Calculated properties

Q: What does MACE-MPA-0 (machine-learned potential) give for TiMnFePt [F-43m] (biaxially strained by +2.25% in the (001) plane)?
A: The volume is 14.4 Å³/atom.

Task: estimate the PBEsol result for MgV3N [Pm-3m].
Answer: lowest optical phonon at the zone centre (negative if imaginary) 143.3 cm⁻¹

Task: estimate the r2SCAN result for NbIr2 [C2/m].
Answer: formation energy -0.45 eV/atom

Task: estimate the r2SCAN+D3(BJ) result for Zr2TiPtSe8 [P2/m] (at a pressure of 1 GPa).
Answer: theoretical band gap 0.00 eV

Task: estimate the r2SCAN result for TiP [Fm-3m].
Answer: density of states within about 0.2 eV of the Fermi level 0.641 states/eV per atom, mean Fermi velocity 5.388 10⁵ m/s, shear modulus (Hill average) 87.93 GPa, Young's modulus (Hill average) 218.9 GPa, elastic constant C11 331.1 GPa and elastic constant C12 48.74 GPa

Task: estimate the PET-OMat-S+D3(BJ) (machine-learned potential) result for tetragonal CaWO4 (sheared by +4.5% between the [110] and [001] axes).
Answer: energy relative to the unstrained cell 1.919 meV/atom and shear stress 1.010 GPa

Q: What does MACE-MPA-0 (machine-learned potential) give for Ag5SbS4 [C2/m] (uniaxial strain ε = -2% along [100])?
A: The volume is 20.9 Å³/atom.
Experimentally, unstrained Ag5SbS4 (Cmc21) has a volume of 20.87 Å³/atom (diffraction).

Task: estimate the PET-OMat-S (machine-learned potential) result for Sc2OsPd [P4/mmm] (cell parameters taken from Sc2OsNi).
Answer: elastic constant C44 68.02 GPa, Poisson's ratio (Hill average) 0.314, longitudinal speed of sound in a polycrystal 5.192 km/s, transverse speed of sound in a polycrystal 2.705 km/s and elastic Debye temperature 354.9 K

Task: estimate the HSE06+BSE result for Li2CeN2 [P-3m1] (remark: doubtful).
Answer: binding energy of the lowest direct exciton 0.388 eV

Q: What does AM05 give for Na3PSe4 [Pmn2_1]?
A: The volume is 30.3 Å³/atom.

Task: estimate the r2SCAN+SOC result for Ba2IrO6 [Fm-3m] (+4.5% biaxial strain in the (110) plane).
Answer: density of states within about 0.2 eV of the Fermi level 0.650 states/eV per atom, energy relative to the unstrained cell 17.97 meV/atom and mean in-plane stress, positive in tension 3.969 GPa

Q: What does r2SCAN give for Ta2W2Co [I4/mmm] (cell parameters taken from Ta2W2Ru)?
A: The elastic constant C13 is 155.5 GPa, the elastic constant C33 is 327.1 GPa, the elastic constant C44 is 102.7 GPa, the largest spin moment on one atom is 1.729 μB, the Poisson's ratio (Hill average) is 0.307 and the longitudinal speed of sound in a polycrystal is 4.702 km/s.

Q: What does optPBE-vdW give for Fe2CoPt3 [P2/m]?
A: The formation energy is -0.18 eV/atom.

Q: What does PBEsol give for PbSiN2 [I-42d] (remark: doubtful: two programs disagree under PBEsol)?
A: The formation energy is -0.45 eV/atom.

Task: estimate the MACE-MPA-0 (machine-learned potential) result for Sc5IrIn4 [P4/mmm] (-0.5% biaxial strain in the (001) plane).
Answer: volume 21.4 Å³/atom

Task: estimate the PBEsol result for Mn3Fe2IrSi6 [C2/m].
Answer: density of states within about 0.4 eV of the Fermi level 0.617 states/eV per atom, shear modulus (Hill average) 104.7 GPa, Young's modulus (Hill average) 275.9 GPa, transverse speed of sound in a polycrystal 3.595 km/s and elastic Debye temperature 540.7 K

Task: estimate the HSE06 result for Fr2CuCl5 [P4/mmm] (biaxially strained by +1.5% in the (001) plane) (remark: doubtful: the k-mesh, or the interpolation on it, may be too coarse).
Answer: magnetic moment 0.06 μB/atom

Task: estimate the PBEsol result for In3GaBSb5 [R3m].
Answer: volume 30.0 Å³/atom

Task: estimate the r2SCAN result for Sc4Zr2Al2SiC [I4/mmm] (-3.6% uniaxial strain along [100]).
Answer: theoretical band gap 0.00 eV

Task: estimate the MACE-MPA-0 (machine-learned potential) result for Gd2CuO4 [I4/mmm] (uniaxial strain ε = -0.8% along [100]).
Answer: energy relative to the unstrained cell 0.504 meV/atom and uniaxial stress, positive in tension -1.560 GPa

Q: What does SG4 give for InIrLi2 [I4/mmm] (remark: doubtful)?
A: The density of states within about 0.2 eV of the Fermi level is 0.365 states/eV per atom and the mean Fermi velocity is 7.255 10⁵ m/s.

Task: estimate the HSE06+D3 result for VNO2F6 [Cmmm] (at 1 GPa).
Answer: theoretical smallest direct gap 5.116 eV

Q: What does HSE12s give for Nd2AlNO3 [I4mm]?
A: The largest spin moment on one atom is 2.855 μB.

Task: estimate the SOGGA11 result for Hf3NbCN2 [Imm2] (uniaxial strain ε = +0.5% along [001]).
Answer: volume 13.3 Å³/atom